With evGW0@r2SCAN, we obtain for LiCNS (Pnma) a calculated widest gap near the Fermi level of 6.575 eV and a calculated gap between filled and empty levels of 6.575 eV.

With LDA, we obtain for RbInMo2O8 (P-3m1) a calculated widest gap near the Fermi level of 4.019 eV and a calculated gap between filled and empty levels of 4.019 eV.

Calculations on S substituting for Se in chalcopyrite CuAlSe2 (I-42d) (1 in 16) with r²SCAN yield a calculated widest gap near the Fermi level of 1.546 eV and a calculated gap between filled and empty levels of 1.546 eV. Experiment gives undoped CuAlSe2 (I-42d) a band gap of 2.67 eV (295 K).

Calculations on Sr2HfS4 (Pbam) with HSE yield a calculated widest gap near the Fermi level of 2.436 eV and a calculated gap between filled and empty levels of 2.436 eV.